DFT results

We ran r2SCAN+rVV10 on the perovskite phase of BaTiO₃ ((110) film at 0% biaxial strain, space group R3m, pseudocubic axes a ≤ b) (remark: not checked against measurements) and found that its length of lattice vector a is 4.008 Å, its b is 4.008 Å, its unit cell parameter c is 4.006 Å, its V/Z is 64.36 Å^3, its mean octahedron–anion–octahedron bond angle is 172.2 degrees and its largest cell-angle deviation Δθ_max from 90° is 0.2 degrees.
We ran GGA-PBEsol on anatase-phase TiO₂ ((100) film at -3% biaxial strain, space group Imma, the ideal anatase cell's axes) (remark: not checked against measurements; its symmetry isn't settled) and found that its length of lattice vector a is 3.863 Å, its b is 3.657 Å, its unit cell parameter c is 9.266 Å and its V/Z is 32.72 Å^3.
We ran LDA on wurtzite AlN containing 33.3 at.% gadolinium relative to total cations ((0001) film at -2% biaxial strain, one quasi-random Al32Gd16N48 cell) (remark: not checked against measurements) and found that its unit-cell dimension a is 3.260 Å and its c lattice parameter is 5.288 Å.
When rs-GaN with 8.33 cation% Zn and 8.33 cation% Hf (stress-free, one quasi-random Ga40Zn4Hf4N48 cell) is calculated with GGA-PBEsol (remark: not checked against measurements), the unit-cell dimension a is 4.266 Å.
When wurtzite Zn₀.₆₇Mg₀.₃₃O containing 16.7 at.% beryllium relative to total cations (stress-free, one quasi-random Zn24Mg16Be8O48 cell) is calculated with r2SCAN+rVV10 (remark: not checked against measurements), the unit-cell dimension a is 3.149 Å and the c lattice parameter is 5.006 Å.
When Zr-substituted perovskite SrTiO₃ (1 Zr on Ti sites per 4 formula units) ((110) film at -2% biaxial strain, space group P1, pseudocubic axes a ≤ b) is calculated with LDA (remark: not checked against measurements; for one orientation of the dopants), the length of lattice vector a is 3.890 Å, the b is 3.913 Å, the unit cell parameter c is 3.830 Å, the V/Z is 58.25 Å^3, the mean octahedron–anion–octahedron bond angle is 163.5 degrees and the largest cell-angle deviation Δθ_max from 90° is 2.1 degrees.
We ran LDA on anatase-phase TiO₂ with 2 Dy substituted for Ti and 1 O atom removed in a cell of 16 formula units (lowest arrangement found, stress-free, space group Pm, the ideal anatase cell's axes a ≤ b) (remark: not checked against measurements; the anatase cell is probably only metastable) and found that its length of lattice vector a is 3.765 Å, its b is 3.774 Å, its unit cell parameter c is 9.840 Å, its V/Z is 34.96 Å^3 and its largest cell-angle deviation Δθ_max from 90° is 0.1 degrees.
We ran r2SCAN+rVV10 on wurtzite GaN containing 16.7 at.% lutetium relative to total cations ((0001) film at +2% biaxial strain, one quasi-random Ga40Lu8N48 cell) (remark: not checked against measurements) and found that its unit-cell dimension a is 3.330 Å and its c lattice parameter is 5.147 Å.
Experimentally, Pd5AlI2 (I4/mmm) has a = 4.034, c = 19.469 Å (tetragonal van der Waals layered, single crystal, 101 K, single-crystal X-ray diffraction). When Pd₅AlI₂ (space group I4/mmm, no. 139) is calculated with r²SCAN (remark: without dispersion, so weakly bound layers or chains may lie too far apart), the length of lattice vector a is 4.072 Å and the unit-cell parameter c is 20.483 Å.
When anatase-type TiO₂ with Zr occupying 4 of the Ti sites in 8 formula units (one quasi-random cell, stress-free, space group P21, the ideal anatase cell's axes a ≤ b) is calculated with GGA-PBEsol (remark: not checked against measurements), the length of lattice vector a is 3.884 Å, the b is 3.884 Å, the unit cell parameter c is 10.145 Å, the V/Z is 38.26 Å^3 and the largest cell-angle deviation Δθ_max from 90° is 0.5 degrees.
When wurtzite AlN with Ca on 16.7% of the cation sites and Zr on 16.7% of the cation sites ((0001) film at +2% biaxial strain, one quasi-random Al32Ca8Zr8N48 cell) is calculated with LDA (remark: not checked against measurements), the unit-cell dimension a is 3.351 Å and the c lattice parameter is 4.958 Å.
In experiments on BiPdTe (P213), a = 6.651 Å (michenerite). We ran r²SCAN on michenerite (BiPdTe) (remark: without dispersion, so weakly bound layers or chains may lie too far apart) and found that its length of lattice vector a is 6.726 Å.
When Pca2₁ Hf₀.₅Zr₀.₅O₂ with 6.25% Y on cation sites, compensated by vacancies on 1.56% of O sites ((111) film at -1% biaxial strain, one quasi-random Hf15Zr15Y2O63 cell) is calculated with r²SCAN (remark: not checked against measurements), the unit-cell dimension a is 5.248 Å, the lattice parameter b is 5.052 Å and the c lattice parameter is 5.099 Å.
When polar o-phase (Pca21) Hf₀.₅Zr₀.₅O₂ containing uncompensated O vacancies at a site concentration of 3.12% ((001) film at 0% biaxial strain, one quasi-random Hf16Zr16O62 cell) is calculated with r²SCAN (remark: not checked against measurements), the unit-cell dimension a is 5.261 Å, the lattice parameter b is 5.052 Å and the c lattice parameter is 5.060 Å.
We ran GGA-PBEsol on layered hexagonal (held flat) GaN with Mg on 25% of the cation sites and Nb on 12.5% of the cation sites (stress-free, one quasi-random Ga30Mg12Nb6N48 cell) (remark: not checked against measurements) and found that its unit-cell dimension a is 3.423 Å and its c lattice parameter is 4.521 Å.
We ran GGA-PBEsol on TiO₂ in the rutile structure with Ge occupying 1 of the Ti sites in 8 formula units ((110) film at 0% biaxial strain, space group C2/m, the ideal rutile cell's axes a ≤ b) (remark: not checked against measurements; for one orientation of the dopants) and found that its length of lattice vector a is 4.576 Å, its b is 4.576 Å, its unit cell parameter c is 2.936 Å, its V/Z is 30.74 Å^3 and its largest cell-angle deviation Δθ_max from 90° is 0.3 degrees.
When V2AlC (P63/mmc) is measured, a = 2.91, c = 13.1 Å (MAX phase, single crystal). We ran r²SCAN on V₂AlC MAX phase and found that its length of lattice vector a is 2.8852 Å and its unit-cell parameter c is 13.1186 Å.
We ran GGA-PBEsol on layered hexagonal phase of Al₀.₇₅Sc₀.₂₅N with a lanthanum cation fraction of 4.17%, constrained to stay flat (stress-free, one quasi-random Al34Sc12La2N48 cell) (remark: not checked against measurements) and found that its unit-cell dimension a is 3.449 Å and its c lattice parameter is 4.308 Å.
When Mo-doped polar orthorhombic (Pca2_1) HfO₂ with Mo on 6.25% of the cation sites and compensating vacancies on 3.12% of the cation sites (stress-free, one quasi-random Hf29Mo2O64 cell) is calculated with HSE (remark: not checked against measurements), the unit-cell dimension a is 5.269 Å, the lattice parameter b is 5.017 Å and the c lattice parameter is 5.053 Å.
In the lab, LaRhIn (P-62m) shows a = 7.61, c = 4.129 Å (Fe2P type). We ran r²SCAN on LaRhIn (space group P6̄2m, no. 189) and found that its length of lattice vector a is 7.639 Å and its unit-cell parameter c is 4.142 Å.
We ran GGA-PBEsol on AlN constrained to the flat-layered hexagonal structure with In (16.7% of total cations) progressively filling consecutive cation layers stacked along [0001] (stress-free, Al40In8N48 cell) (remark: not checked against measurements) and found that its unit-cell dimension a is 3.382 Å and its c lattice parameter is 4.331 Å.
When NbN (space group P6̄m2, no. 187) is calculated with r²SCAN, the length of lattice vector a is 2.952 Å and the unit-cell parameter c is 2.875 Å.
We ran r2SCAN+rVV10 on wurtzite-type AlN containing Hf at 6.25% of cation sites and charge-balancing cation vacancies at 2.08% of cation sites ((0001) film at 0% biaxial strain, one quasi-random Al44Hf3N48 cell) (remark: not checked against measurements) and found that its unit-cell dimension a is 3.138 Å and its c lattice parameter is 4.995 Å.
When wurtzite ZnO containing 16.7 at.% magnesium relative to total cations ((0001) film at 0% biaxial strain, one quasi-random Zn40Mg8O48 cell) is calculated with LDA (remark: not checked against measurements), the unit-cell dimension a is 3.195 Å and the c lattice parameter is 5.138 Å.